First-principles data

At the PBE+D3(BJ) level, AgO$_4$I (I-42m, #121) (+0.8% biaxial strain in the (001) plane) (remark: doubtful) shows a cell parameter along the c axis of 7.137 angstrom, an avg. NN distance r$_{NN}$ of 1.942 angstrom, a minimum first-shell coordination distance d$_{min}$ of O of 1.843 angstrom and a longest O–X distance (X = first-shell neighbor) of 1.843 angstrom.
According to DFT (PBEsol), B$_2$CS (R3m, #160) (at 3 GPa) (remark: doubtful) has a cell parameter along the c axis of 14.59 angstrom.
According to DFT (PBEsol), GaLuO$_3$ (R-3, #148) (remark: doubtful) has a cell parameter along the c axis of 14.21 angstrom and a mean bond length between the Lu site and its 6 nearest neighbours of 2.222 angstrom.
At the DFT (PBEsol) level, Hf$_3$Zr$_2$CN$_4$ (R3m, #160) (+1% biaxial strain in the (10-10) plane) shows a cell parameter along the c axis of 39.69 angstrom, a density of 11.01 g/cc, an avg. NN distance r$_{NN}$ of 2.257 angstrom, a minimum first-shell coordination distance d$_{min}$ of Hf of 2.228 angstrom, a longest Hf–X distance (X = first-shell neighbor) of 2.317 angstrom and an out-of-plane strain normal to (10-10) of -0.722 %.
According to DFT (PBEsol), ordered Mg$_{0.5}$Zn$_{0.5}$O (R-3m, #166) (+0.5% uniaxial strain along [11-20]) has a cell parameter along the c axis of 29.32 angstrom, a density of 5.279 g/cc, an avg. NN distance r$_{NN}$ of 2.110 angstrom, a minimum first-shell coordination distance d$_{min}$ of Zn of 2.128 angstrom, a longest Zn–X distance (X = first-shell neighbor) of 2.146 angstrom and an average Poisson strain of -0.131 %.
At the DFT (PBE) level, VFe$_2$Sn (I4/mmm, #139) (+0.5% biaxial strain in the (100) plane) shows a cell parameter along the c axis of 5.888 angstrom, a density of 8.504 g/cc, an avg. NN distance r$_{NN}$ of 2.604 angstrom, a minimum first-shell coordination distance d$_{min}$ of V of 2.603 angstrom, a longest V–X distance (X = first-shell neighbor) of 3.055 angstrom and an out-of-plane strain normal to (100) of -0.387 %.
At the DFT (r2SCAN) level, IrPt (R-3m, #166) (remark: doubtful) shows a cell parameter along the c axis of 13.38 angstrom.
At the DFT (PBE) level, CsCu$_3$O$_2$ (P-3m1, #164) (remark: doubtful) shows a cell parameter along the c axis of 5.737 angstrom. Experimentally, CsCu3O2 (P-3m1) has a = 5.25, c = 5.442 Å (diffraction).